crystal; symmetry; system; functional; remark; result; observed
ReS4V; -; two-dimensional crystal; PW91; -; ionization potential 5.6 eV; -
LiNaO4Ta2; P-3m1, no. 164; -; GW (G0W0 from PBE); -; computed smallest direct gap 2.425 eV; -
HfN3NbTi; I4mm, no. 107; -; PBEsol; -; density of states within about 0.4 eV of the Fermi level 0.404 states/eV per atom; -
Co3GeSi2Ti3; P-6, no. 174; -; LDA; -; volume 12 Å³ per atom; -
rhombohedral AgBiSe2; R-3m, no. 166; uniaxially strained by +3% along [0001]; HSE06@PBE; -; computed band gap 0.9 eV; unstrained AgBiSe2 (P-3m1): band gap 0.6 eV (at an unstated temperature)
FNSn; F-43m, no. 216; -; r2SCAN; -; volume 12 Å³ per atom; -
Cd2HfO6Sn; C2/m, no. 12; -; LAK; -; mean electron effective mass 0.29 electron masses; -
HfO6Sr2Ti; Amm2, no. 38; applied [001]–[100] shear of +4.5%; r2SCAN; -; "mean distance to the nearest neighbour 2.087 Å; shortest distance from Hf to its first shell of neighbours 2.009 Å; longest distance from Hf to its first shell of neighbours 2.090 Å"; -
Pb2Se4Si; P21/c, no. 14; (001)-plane biaxial strain: +0.75%; PET-OMAD-S (machine-learned potential); -; volume 28 Å³ per atom; unstrained Pb2Se4Si (P21/c): volume 27.97 Å³/atom (diffraction)
Fe2Mn; C2/m, no. 12; uniaxially strained by +2.4% along [001]; WC; -; net magnetic moment 0.0 μB per atom; -
CuFPPb; P4/mmm, no. 123; -; PBE; -; "density of states within about 0.2 eV of the Fermi level 0.235 states/eV per atom; mean Fermi velocity 9.246 10⁵ m/s; shear modulus (Hill average) 26.21 GPa; Young's modulus (Hill average) 67.69 GPa; elastic constant C11 62.28 GPa; elastic constant C12 27.69 GPa"; -
W2Mo2S3Se5; P3m1; -; LDA; -; hole mass (harmonic mean over directions) 0.878 m_e; -
cubic NZr; -; -; PBEsol; without LO-TO splitting; highest zone-center phonon frequency 500 cm⁻¹; -
HfSe2; -; two-dimensional crystal; PBE; -; computed smallest direct gap 1.490 eV; -
CGe7; Cm, no. 8; -; PBEsol; -; formation energy 0.3 eV per atom; -
Ge2MgN4Sn; Cm, no. 8; (001)-plane biaxial strain: +1.2%; PBE; doubtful; hole mass (harmonic mean over directions) 0.851 m_e; -
Pb2TlNbO6; Amm2; -; LDA; -; formation energy -1.9 eV per atom; -
Ge3As4; P-43m; -; PBEsol+D3(BJ); doubtful; "longitudinal speed of sound in a polycrystal 4.033 km/s; transverse speed of sound in a polycrystal 1.984 km/s; elastic Debye temperature 237.2 K"; -
Ag2Au3Cu2In2; P3m1, no. 156; -; PBE; -; computed band gap 0.0 eV; -
CaGe2HfMg; Cmmm, no. 65; -; PBEsol; -; formation energy -0.5 eV per atom; -
ceria (CeO2); Fm-3m, no. 225; uniaxially strained by +2% along [110]; PBE; without LO-TO splitting; highest zone-center phonon frequency 422 cm⁻¹; unstrained CeO2 (fluorite, Fm-3m): highest zone-centre phonon 465 cm⁻¹
Co2NF; P-4m2; at 5 GPa; LDA; -; volume 9 Å³ per atom; -
AuInTe2; R-3m; -; PBEsol; -; bulk modulus 68 GPa; -
Mn2OSe; P-4m2; -; RPBE; -; net magnetic moment 0.0 μB per atom; -